K2MgSiSe4 (No. 121) by DFT-HSE06 -> formation energy from the elements -1.01 eV/atom
Al4Ag5 (No. 2) by PET-MAD-S 1.6 (machine-learned potential) -> formation energy from the elements -0.01 eV/atom
RbKHgSb (F-43m) by LAK (remark: doubtful: it includes the strain energy of another functional's geometry) -> formation energy from the elements -0.27 eV/atom
NiCuSn8 (C222) by r2SCAN+rVV10 (remark: doubtful: it includes the strain energy of another functional's geometry) -> formation energy from the elements 0.01 eV/atom
ScAgTiSe4 (Imma) by DFT-HSE06 (remark: doubtful: it includes the strain energy of another functional's geometry) -> formation energy from the elements -1.27 eV/atom
Pb2OPo (P4/nmm) by BEEF-vdW -> formation energy from the elements -0.64 eV/atom
AuZnNi8Sc2 (No. 115) by DFT-r2SCAN -> formation energy from the elements -0.39 eV/atom
In5RhHf (No. 123) by DFT-r2SCAN -> formation energy from the elements -0.29 eV/atom
GaNb2 (No. 139) by DFT (LDA) -> formation energy from the elements -0.22 eV/atom
GaPdCa (No. 14) by SevenNet-0 (machine-learned potential) -> formation energy from the elements -0.72 eV/atom
TiAuB (P-3m1) by DFT-HSE06 (remark: doubtful: it includes the strain energy of another functional's geometry) -> formation energy from the elements -0.69 eV/atom
Rh5Cr (No. 123) by DFT-r2SCAN -> formation energy from the elements 0.01 eV/atom
In3AsSb2 (No. 164), P3m1 ordering, 33% unlike pairs by MACE-MPA-0 (machine-learned potential) (remark: doubtful: a label or description may not fit the structure that was computed) -> formation energy from the elements -0.01 eV/atom
SnBa3O5 (No. 215) by MACE-MPA-0 (machine-learned potential) -> formation energy from the elements -2.43 eV/atom
VCu2NaTe4 (No. 111) by DFT-r2SCAN -> formation energy from the elements -0.43 eV/atom
PdZrSi (No. 186) by rSCAN (remark: doubtful: it includes the strain energy of another functional's geometry) -> formation energy from the elements -0.91 eV/atom
CsCl-type scandium arsenide by RPA@r2SCAN -> formation energy from the elements -0.94 eV/atom; vs experimental value: ScAs (Fm-3m): formation enthalpy -268 kJ/mol (298 K, thermochemical tables)
Pt2NbSnSe8 (No. 10) by rVV10 -> formation energy from the elements -0.38 eV/atom
LiCuHgSiS4 (I-4) by SCAN (remark: doubtful: it includes the strain energy of another functional's geometry) -> formation energy from the elements -0.76 eV/atom
TaPd (Pm-3m) by SCAN -> formation energy from the elements 0.01 eV/atom
Cu2HgSiSeTe3 (Cc) by DFT-r2SCAN -> formation energy from the elements -0.10 eV/atom
Al4MgCa (No. 216) by MACE-MPA-0 (machine-learned potential) -> formation energy from the elements -0.16 eV/atom
GaAlAsSb (P2/m) by DFT (LDA) (remark: doubtful: it includes the strain energy of another functional's geometry) -> formation energy from the elements -0.04 eV/atom
RuNiGe2 (No. 11) by DFT-PBEsol -> formation energy from the elements -0.21 eV/atom
PtLaIn2 (No. 63) by DFT-HSE06 -> formation energy from the elements -0.93 eV/atom
MoWS2Se2 (No. 156) by HSE06+D3(BJ) (remark: doubtful: it includes the strain energy of another functional's geometry) -> formation energy from the elements -0.84 eV/atom
PtCo2PdGe2 (No. 38) by vdW-DF2 (remark: doubtful: it includes the strain energy of another functional's geometry) -> formation energy from the elements 0.19 eV/atom
Sn2CoLa6 (No. 189) by PET-OMat-S (machine-learned potential) -> formation energy from the elements -0.45 eV/atom
CuHfSi (No. 62) by rSCAN (remark: doubtful: it includes the strain energy of another functional's geometry) -> formation energy from the elements -0.64 eV/atom
SiP (silicon phosphide) (No. 12) by rev-vdW-DF2 -> formation energy from the elements -0.15 eV/atom; vs experimental value: SiP (Cmc21): formation enthalpy -61.9 kJ/mol (298 K)
RhAuBaP2 (No. 119) by DFT-PBEsol -> formation energy from the elements -0.62 eV/atom
PdCo3 (No. 194), FM state by DFT-PBEsol -> formation energy from the elements 0.02 eV/atom